First-principles data

Formula  Symmetry  System  observed  Functional  Volume [Å³ per atom]
bismuth niobate  Cmmm, #65  -  BiNbO4 (P-1): volume = 13.55 Å³/atom (diffraction)  DFT-r2SCAN  14.1
sodium hydrogen selenate  P21/c, #14  uniaxial [001] strain of +1.2%  unstrained NaHSeO4 (P21/c): volume = 13.01 Å³/atom (diffraction)  DFT-PBE  14.0
2H-gallium phosphide  -  -  GaP (F-43m): volume = 20.24 Å³/atom (diffraction)  DFT-r2SCAN  20.3
InCu3O2  R-3m, #166  at 7.5 GPa  -  PET-OMAD-S (machine-learned potential)  13.8